{"formula": "Cd6SSe5", "sg": "P3m1, trigonal", "xc": "GGA-PBEsol", "remark": "without LO-TO splitting", "highest phonon wavenumber at q = 0 (without LO–TO splitting) [cm^-1]": 275}
{"formula": "RhAg4", "sg": "I4/m", "case": "+2.4% uniaxial strain along [001], other dimensions held", "xc": "HSE", "remark": "without LO-TO splitting", "highest phonon wavenumber at q = 0 (without LO–TO splitting) [cm^-1]": 160}
{"formula": "WTiC2", "sg": "P31m, trigonal", "xc": "HSE", "remark": "without LO-TO splitting", "highest phonon wavenumber at q = 0 (without LO–TO splitting) [cm^-1]": 832}
{"formula": "potassium hexafluoroosmate(V)", "sg": "R-3m, rhombohedral", "xc": "GGA-PBEsol", "remark": "without LO-TO splitting", "highest phonon wavenumber at q = 0 (without LO–TO splitting) [cm^-1]": 668}
{"formula": "BaLaF5", "sg": "C2/c, monoclinic", "xc": "GGA-PBEsol", "remark": "without LO-TO splitting", "highest phonon wavenumber at q = 0 (without LO–TO splitting) [cm^-1]": 419}
{"formula": "In2SMoO8", "sg": "Cmmm, orthorhombic", "xc": "GGA-PBEsol", "remark": "without LO-TO splitting", "highest phonon wavenumber at q = 0 (without LO–TO splitting) [cm^-1]": 810}
{"formula": "Ba4Zn", "sg": "I4/m, tetragonal", "xc": "r²SCAN", "remark": "without LO-TO splitting", "highest phonon wavenumber at q = 0 (without LO–TO splitting) [cm^-1]": 97}
{"formula": "TiCr2CN2", "sg": "P3m1", "xc": "r²SCAN", "remark": "without LO-TO splitting", "highest phonon wavenumber at q = 0 (without LO–TO splitting) [cm^-1]": 778}
{"formula": "V2TiS5Te", "sg": "P3m1", "xc": "rVV10", "remark": "without LO-TO splitting", "highest phonon wavenumber at q = 0 (without LO–TO splitting) [cm^-1]": 382}
{"formula": "In3N2P", "sg": "P3m1", "case": "+3% uniaxial strain along [11-20], other dimensions held", "xc": "SevenNet-0 (machine-learned potential)", "remark": "without LO-TO splitting", "highest phonon wavenumber at q = 0 (without LO–TO splitting) [cm^-1]": 467}
{"formula": "wurtzite-kesterite copper zinc silicon sulfide", "case": "+1.5% biaxial strain in the (001) plane, other dimensions held", "xc": "r²SCAN", "remark": "without LO-TO splitting", "highest phonon wavenumber at q = 0 (without LO–TO splitting) [cm^-1]": 493}
{"formula": "YInW2O8", "sg": "P-3m1, trigonal", "xc": "PET-MAD-S 1.6 (machine-learned potential)", "remark": "without LO-TO splitting", "highest phonon wavenumber at q = 0 (without LO–TO splitting) [cm^-1]": 977}
{"formula": "Ca4ZnO5", "sg": "I4, tetragonal", "case": "+3.6% shear strain between [001] and [110]", "xc": "rigid-ion Morse (force field)", "remark": "without LO-TO splitting", "highest phonon wavenumber at q = 0 (without LO–TO splitting) [cm^-1]": 564}
{"formula": "TiRuIr6", "sg": "P4/mmm, tetragonal", "xc": "MACE-MPA-0 (machine-learned potential)", "remark": "without LO-TO splitting", "highest phonon wavenumber at q = 0 (without LO–TO splitting) [cm^-1]": 196}
{"formula": "tantalum monoboride", "sg": "Cmcm, orthorhombic", "case": "-0.75% uniaxial strain along [001]", "xc": "r²SCAN", "remark": "without LO-TO splitting", "highest phonon wavenumber at q = 0 (without LO–TO splitting) [cm^-1]": 632}
{"formula": "NbPS", "sg": "Immm, orthorhombic", "xc": "GGA-PBEsol", "remark": "without LO-TO splitting", "highest phonon wavenumber at q = 0 (without LO–TO splitting) [cm^-1]": 445}
{"formula": "LaIrSi3", "sg": "I4mm, tetragonal", "xc": "PET-OMat-S (machine-learned potential)", "remark": "without LO-TO splitting", "highest phonon wavenumber at q = 0 (without LO–TO splitting) [cm^-1]": 375}
{"formula": "VAlC2", "sg": "P3m1", "xc": "GGA-PBEsol", "remark": "without LO-TO splitting", "highest phonon wavenumber at q = 0 (without LO–TO splitting) [cm^-1]": 704}
{"formula": "Hf4N", "sg": "Pm-3m", "case": "-0.75% uniaxial strain along [001]", "xc": "HSE", "remark": "without LO-TO splitting", "highest phonon wavenumber at q = 0 (without LO–TO splitting) [cm^-1]": 494}
{"formula": "BaSrPb4As4", "sg": "P2/m, monoclinic", "xc": "r²SCAN+rVV10", "remark": "without LO-TO splitting", "highest phonon wavenumber at q = 0 (without LO–TO splitting) [cm^-1]": 181}
{"formula": "Ge2S3Te", "sg": "Pm, monoclinic", "case": "on the lattice of Hf2S3Te", "xc": "r²SCAN+D3(BJ)", "remark": "without LO-TO splitting", "highest phonon wavenumber at q = 0 (without LO–TO splitting) [cm^-1]": 320}
{"formula": "Fe6SbSi", "sg": "P4/mmm, tetragonal", "xc": "GGA-PBEsol", "remark": "without LO-TO splitting", "highest phonon wavenumber at q = 0 (without LO–TO splitting) [cm^-1]": 337}
{"formula": "Ga4NAs3", "sg": "Amm2, orthorhombic", "xc": "GGA-PBEsol", "remark": "without LO-TO splitting", "highest phonon wavenumber at q = 0 (without LO–TO splitting) [cm^-1]": 479}
{"formula": "TaIr", "sg": "Cmcm, orthorhombic", "xc": "GGA-PBEsol", "remark": "without LO-TO splitting", "highest phonon wavenumber at q = 0 (without LO–TO splitting) [cm^-1]": 198}
{"formula": "InBiO4", "sg": "P2/c, monoclinic", "case": "+3% biaxial strain in the (001) plane", "xc": "GGA-PBEsol", "remark": "without LO-TO splitting", "highest phonon wavenumber at q = 0 (without LO–TO splitting) [cm^-1]": 606}
{"formula": "Mg3Zr2", "sg": "R-3m, rhombohedral", "xc": "HSE", "remark": "without LO-TO splitting", "highest phonon wavenumber at q = 0 (without LO–TO splitting) [cm^-1]": 245}
{"formula": "Mg3Zn4Te7", "sg": "R3m, rhombohedral", "xc": "SevenNet-l3i5 (machine-learned potential)", "remark": "without LO-TO splitting", "highest phonon wavenumber at q = 0 (without LO–TO splitting) [cm^-1]": 252}
{"formula": "cubic BaFeO3", "case": "-1.2% biaxial strain in the (111) plane", "xc": "HISS", "remark": "without LO-TO splitting", "highest phonon wavenumber at q = 0 (without LO–TO splitting) [cm^-1]": 484}
{"formula": "BCl", "sg": "P42/nmc, tetragonal", "xc": "PET-OMat-S+D3(BJ) (machine-learned potential)", "remark": "without LO-TO splitting", "highest phonon wavenumber at q = 0 (without LO–TO splitting) [cm^-1]": 1367, "experimental value": "highest zone-centre phonon 1302 cm⁻¹ (Raman and infrared spectroscopy)"}
{"formula": "Au4Si", "sg": "I-42m, tetragonal", "case": "-1.5% uniaxial strain along [110]", "xc": "GGA-PBEsol", "remark": "without LO-TO splitting", "highest phonon wavenumber at q = 0 (without LO–TO splitting) [cm^-1]": 331}
{"formula": "TaWS3Te", "sg": "P3m1", "case": "+1% uniaxial strain along [1-100]", "xc": "r²SCAN+D3(BJ)", "remark": "without LO-TO splitting", "highest phonon wavenumber at q = 0 (without LO–TO splitting) [cm^-1]": 398}
{"formula": "Hg3PClI2", "sg": "Pm", "xc": "r²SCAN", "remark": "without LO-TO splitting", "highest phonon wavenumber at q = 0 (without LO–TO splitting) [cm^-1]": 333}